First-principles data

orthorhombic rubidium cobalt tin fluoride (RbCoSnF$_7$) (Cmcm) / PBE+U / largest spin moment on one atom 2.790 μB
cubic nickel manganese tin oxide (Ni$_4$Mn$_3$SnO$_{12}$) (Im$\bar{3}$) / PBE+U / largest spin moment on one atom 3.920 μB
rhombohedral PbMnI₄ (R3̄m) / r2SCAN+rVV10 / largest spin moment on one atom 4.581 μB
beta-CrPO$_4$ (Cmcm), biaxially strained by +1.5% in the (001) plane / PBE0 (remark: not the ground state) / largest spin moment on one atom 2.894 μB [measured: unstrained CrPO4 (β, CrVO4 type, Cmcm): ordered moment = 2.5 μB (for Cr, neutron diffraction)]
orthorhombic calcium nickel germanide (Ca$_2$NiGe$_3$) (Pnnm) / PBE / largest spin moment on one atom 0.000 μB
monoclinic lithium copper nickel oxide (Li$_3$CuNi$_4$O$_8$) (C2/m) / PBE+U / largest spin moment on one atom 1.720 μB
monoclinic lithium cobalt chromium fluoride (Li$_2$CoCrF$_7$) (C2/m) / PBE+U / largest spin moment on one atom 2.940 μB
monoclinic cadmium manganese telluride (Cd$_2$MnTe$_3$) (Cm), +3% strain along [010], no Poisson relaxation / LDA / largest spin moment on one atom 4.593 μB
KEuHfWO6 (F-43m) / PBEsol / largest spin moment on one atom 6.732 μB
tetragonal HfMoN$_2$F$_2$ (P$\bar{4}$m2) / PBE / largest spin moment on one atom 1.456 μB
calcite-type NiCO$_3$, AFM, alternating (10$\bar{1}$0) planes / PBE / largest spin moment on one atom 1.605 μB / energy relative to the ferromagnetic start -18.45 meV per Ni atom [measured: NiCO3 (R-3c): ordered moment = 1.9 μB (for Ni, at 4.5 K, by neutron diffraction, on a powder)]
Co2ZrSnH6 (Amm2), spins ferromagnetic / LDA (remark: doubtful) / largest spin moment on one atom 0.000 μB
hexagonal barium calcium manganese oxide (BaCaMn$_2$O$_6$) (P$\bar{6}$m2) / LDA / largest spin moment on one atom 2.545 μB
tetragonal cobalt fluoride (CoF$_2$) (P4$_2$/mnm), biaxially strained by -2.4% in the (001) plane / r2SCAN+rVV10 / largest spin moment on one atom 2.739 μB [measured: unstrained CoF2 (rutile, P42/mnm): ordered moment = 2.57 μB (powder, for Co, neutron diffraction)]
hexagonal potassium mercury nickel fluoride (KHg$_3$NiF$_9$) (P$\bar{6}$c2) / PBE+U / largest spin moment on one atom 1.840 μB
BeNi2O4 (Fd-3m) / r²SCAN / largest spin moment on one atom 1.050 μB
monoclinic copper manganese vanadium oxide (Cu$_3$Mn$_2$VO$_6$) (Cm) / PBE+U / largest spin moment on one atom 4.010 μB
Mo3ReS5Se3 (P3m1), +1.6% biaxial strain in the (0001) plane / PBE / largest spin moment on one atom 0.377 μB
iron telluride (FeTe), two-dimensional crystal / HSEsol / largest spin moment on one atom 2.911 μB
Ni15Cu4Ga (P4/mmm) / PBE / largest spin moment on one atom 0.530 μB
orthorhombic Rb$_2$CoGe$_2$O$_6$ (C222$_1$) / PBE+U / largest spin moment on one atom 2.690 μB
monoclinic CoAs$_3$O$_9$ (Cc) / r²SCAN / largest spin moment on one atom 3.090 μB
rhombohedral potassium chromium vanadium oxide (KCr$_4$V$_3$O$_{12}$) (R$\bar{3}$) / r²SCAN / largest spin moment on one atom 3.090 μB
hexagonal Ta$_5$FeBi$_3$ intermetallic (P6$_3$/mcm) / PBE / largest spin moment on one atom 0.000 μB
cubic cobalt aluminum oxide (CoAl$_2$O$_4$) (Fd$\bar{3}$m) / PBEsol+U (remark: not the ground state) / largest spin moment on one atom 2.604 μB [measured: ordered moment = 1.9 μB (spinel, for Co, 3 K, neutron powder diffraction)]
rhombohedral lead tin vanadium oxide (Pb$_2$SnV$_6$O$_{18}$) (R3m) / r²SCAN / largest spin moment on one atom 0.000 μB
orthorhombic ruthenium nickel carbide (RuNiC) (Fdd2) / PBE / largest spin moment on one atom 0.000 μB
monoclinic VCuI$_2$F (C2/m) / r²SCAN (remark: doubtful: differences from other cells or methods may come from unequal k-meshes, smearings or other settings) / largest spin moment on one atom 2.077 μB
MnCl2 (C2/m) / LDA / largest spin moment on one atom 4.472 μB
rhombohedral rubidium strontium cobalt fluoride (Rb$_2$SrCo$_2$F$_8$) (R$\bar{3}$m) / PBE+U / largest spin moment on one atom 2.740 μB
rhombohedral lithium iron aluminum oxide (LiFe$_2$Al$_3$O$_8$) (R3m) / PBE+U / largest spin moment on one atom 4.270 μB
westerveldite (FeAs), (001) biaxial strain, ε$_∥$ = +1.6%, ε$_⊥$ = 0 / PBEsol / largest spin moment on one atom 1.041 μB / mean in-plane stress, positive in tension 5.828 GPa [measured: unstrained FeAs (MnP type, Pnma): ordered moment = 0.5 μB (for Fe, double helix magnetic order)]